* Au2CuSn3 (R-3c), at 1.5 GPa: DFT-PBEsol volume per atom 20.9 A^3/atom
* Ba₂O₄Pb (Pbam): DFT-PBE volume per atom 18.4 A^3/atom [experiment: Ba2O4Pb (I4/mmm): volume = 17.53 Å³/atom (diffraction)]
* Pb2CdS3 (P-3m1): DFT-PBE volume per atom 24.7 A^3/atom
* CuLiNa₆S₄ (C2/m): DFT-PBE volume per atom 23.1 A^3/atom
* MoSSe (P-6m2), +1% biaxial strain in the (0001) plane: vdW-DF-C09 volume per atom 19.1 A^3/atom
* HfTiCN (P3m1): DFT-PBE volume per atom 11.1 A^3/atom
* Cu2InGaSe4 (I-4): MACE-MPA-0 (machine-learned potential) volume per atom 24.0 A^3/atom
* ordered TiSi₀.₂₅Ge₀.₇₅ (Cm): MACE-MPA-0 (machine-learned potential) volume per atom 17.2 A^3/atom
* 2H-Si, (0001)-plane biaxial strain: -0.75%: MACE-MPA-0 (machine-learned potential) volume per atom 20.3 A^3/atom [experiment: unstrained Si (Fd-3m): volume = 20.02 Å³/atom (300 K, diffraction)]
* 1T-PdTe₂, (0001)-plane biaxial strain: +0.8%: DFT-PBEsol volume per atom 24.0 A^3/atom [experiment: unstrained PdTe2 (P-3m1): volume = 23.90 Å³/atom (113 K, diffraction)]
* Ga2NP (P3m1): MACE-MPA-0 (machine-learned potential) volume per atom 16.1 A^3/atom
* Br₃Cl₃Cs₂Pb₂ (P-4m2), (001)-plane biaxial strain: +2%: DFT-PBE volume per atom 41.9 A^3/atom
* Co₂CrFe₃O₈ (R-3m), (0001)-plane biaxial strain: -0.75%: rigid-ion Morse (force field) volume per atom 10.3 A^3/atom
* Cs₄F₁₂IrPt (P-3m1): DFT-PBE volume per atom 20.4 A^3/atom
* Fe₃Ni₅Pt₄ (Pmmm), under uniaxial strain of -1.2% in the [001] direction: DFT-PBEsol volume per atom 12.3 A^3/atom
* Sc3Ga5BAl3N12 (P31m), -1% biaxial strain in the (10-10) plane: PET-MAD-S 1.6 (machine-learned potential) volume per atom 11.2 A^3/atom
* CGe₂Si (P-4m2): GFN1-xTB (tight binding) volume per atom 18.0 A^3/atom
* Ba₂ClF₂I (P4mm), under uniaxial strain of -1% in the [110] direction: DFT (LDA) volume per atom 24.4 A^3/atom
* Al₂Hf₂O₇ (C2/m): MACE-MPA-0 (machine-learned potential) volume per atom 12.7 A^3/atom
* ordered PbTe₀.₇₅S₀.₂₅ (Cmmm): PET-MAD-S 1.6 (machine-learned potential) volume per atom 31.1 A^3/atom
* MnCoPd3Fe3 (P-4m2): DFT-PBEsol volume per atom 13.0 A^3/atom
* Co₂PtSi₄Ti (Pm), external pressure of 10 GPa: DFT (LDA) volume per atom 12.6 A^3/atom
* ordered Ga₀.₅Al₀.₅As (P3m1), P3m1 configuration, 50% heteroatomic pairs: DFT-PBEsol volume per atom 22.8 A^3/atom
* Fe₃Mo₃Sn₂ (R-3m): MACE-MPA-0 (machine-learned potential) volume per atom 14.9 A^3/atom